DFT results

Fr2I6MgZn (space group No. 164) by DFT-PBEsol -> volume 39.4 Å³ per atom
CsLuO8S2 (space group No. 164) by DFT (LDA) -> volume 16.8 Å³ per atom
Al4CuRh3 (space group No. 229) by PET-OMat-S (machine-learned potential) -> volume 13.5 Å³ per atom
S2Sc2Se (space group No. 71), uniaxial [001] strain of -1% by DFT (LDA) -> volume 21.2 Å³ per atom
NbPd (space group No. 123) by DFT-PBEsol -> volume 15.7 Å³ per atom
InIr2Mg (space group No. 225) by PET-OMat-S (machine-learned potential) -> volume 16.2 Å³ per atom
LiNa2S2Se2V (space group No. 3) by DFT-PBEsol -> volume 35.6 Å³ per atom
As5GaIn6P2 (space group No. 160) by DFT-PBEsol -> volume 26.6 Å³ per atom
Nb2TiNi (space group P4mm) by DFT-r2SCAN -> volume 15.9 Å³ per atom
Cs2F6LiNa3 (space group No. 5) by DFT-r2SCAN -> volume 16.3 Å³ per atom
Cd2S2Se3Zn3 (space group No. 44), (001) in-plane biaxial strain of +1% by DFT (LDA) -> volume 22.8 Å³ per atom
Al3Fe6SiV2 (space group No. 65) by DFT-PBEsol -> volume 11.1 Å³ per atom
MoPt2-type Ni2V, uniaxial [001] strain of +3% by vdW-DF3-opt2 -> volume 11.3 Å³ per atom; vs measured: unstrained Ni2V (Immm): volume = 11.57 Å³/atom (diffraction)
Sn2Sr (space group No. 164) by DFT (LDA) -> volume 30.8 Å³ per atom
SnSi2CGe2 (space group Imm2) by BEEF-vdW -> volume 19.9 Å³ per atom
N6PTaZn4 (space group No. 8) by DFT-HSE06 -> volume 11.6 Å³ per atom